Computed values

1. face-centered cubic Pt, P = 15 GPa: r²SCAN volume per atom 15 A^3/atom; vs measured: Pt (Fm-3m) at ambient pressure: volume 15.09 Å³/atom (diffraction)
2. AlBN₂ (Cm, No. 8), biaxially strained by -0.5% in the (001) plane: PBE (remark: doubtful) hole effective mass (harmonic mean over directions) 0.948 m_0
3. MgS (F4̄3m, No. 216): PET-OMat-S (machine-learned potential) volume per atom 23 A^3/atom; vs measured: MgS (Fm-3m): volume 17.61 Å³/atom (diffraction)
4. MnTe (P6₃/mmc, No. 194), P = 0.5 GPa: MACE-MPA-0 (machine-learned potential) volume per atom 24 A^3/atom; vs measured: MnTe (P63/mmc) at ambient pressure: volume 25.25 Å³/atom (diffraction)
5. cubic Laves phase ScCo₂: PET-OMat-S (machine-learned potential) isotropic shear modulus μ (Hill approximation) 48.86 GPa, Hill-averaged Young's modulus 128.8 GPa, elastic modulus C11 165.3 GPa, elastic modulus C12 94.43 GPa, elastic modulus C44 60.56 GPa, Poisson's ratio (Hill) 0.318
6. TbCdAs (P6̄m2, No. 187): PBEsol (remark: doubtful) electronic DOS in a window of about ±0.2 eV centered on the Fermi energy 2.894 states/eV per atom
7. SnZrO₃ (Pm3̄m, No. 221): PBE+U bulk elastic modulus 157 GPa
8. WMo₂S₆ (P3m1, No. 156): PBE0@PBE calculated lowest direct band-gap energy E_dir 2.811 eV
9. Ga₃AlSb₄ (R3m, No. 160), +1.12% [0001]/[11̄00] shear strain: LDA strain energy 0.317 meV/atom, shear stress τ 0.324 GPa
10. IrMnO₄ (Cmmm, No. 65): RPBE (remark: not the ground state) electronic DOS in a window of about ±0.2 eV centered on the Fermi energy 0.477 states/eV per atom, spin polarization around the Fermi energy 49.28 %, maximum atom-resolved spin moment 2.942 μB
11. TiSi (Cmmm, No. 65): PBEsol lowest zone-center optical phonon frequency (negative if imaginary) 143.3 cm^-1
12. Bi₂TiWO₈ (C2, No. 5): PBE calculated lowest direct band-gap energy E_dir 2.198 eV